We ran PBE on Sn2FeNbO6 [P4/mmm] (at 6 GPa) and found that its magnetization M is 0.24 μB per atom.
When Pb2NbZrO6 [#123] is calculated with r2SCAN, the average DOS within approximately ±0.2 eV of the Fermi level is 0.447 states/eV per atom.
When cesium platinide [#194] is calculated with PBEsol0, the computed smallest direct gap is 3.291 eV.
When AlWCO [#156] is calculated with PBEsol, the heat of formation is -0.70 eV atom⁻¹.
When Li2Mg2CO [#160] is calculated with MACE-MPA-0 (machine-learned potential), the heat of formation is -0.72 eV atom⁻¹.
When cubic silver oxide [#224] is calculated with HSE03, the computed VBM–CBM gap is 0.88 eV. In the lab, it shows a band gap of 1.2 eV (approximate value).
We ran PBE on barium monogermanide [#63] and found that its average volume per atom is 33.8 A^3/atom. In experiments on BaGe (Cmcm), the volume is 32.45 Å³/atom (diffraction).
We ran PBE on ZrMoO5 [#6] (+1% biaxial strain in the (010) plane) and found that its hole conductivity effective mass (directional harmonic mean) is 1.869 mₑ.
We ran MACE-MPA-0 (machine-learned potential) on SnHfSi2O8 [Imm2] and found that its average volume per atom is 10.3 A^3/atom.
We ran SevenNet-l3i5+D3(BJ) (machine-learned potential) on Au2ZnGeS4 [#121] (at 1.5 GPa) and found that its average volume per atom is 21.0 A^3/atom.
We ran r2SCAN on Sn3Si7 [#119] and found that its lattice parameter a is 4.057 Å, its lattice parameter c is 29.14 Å, its ρ_calc is 3.828 g cm⁻³ and its mean NN distance is 2.469 Å.
We ran PBE on scandium aluminate [#161] (+1.6% biaxial strain in the (0001) plane, other dimensions held) and found that its computed smallest direct gap is 4.843 eV.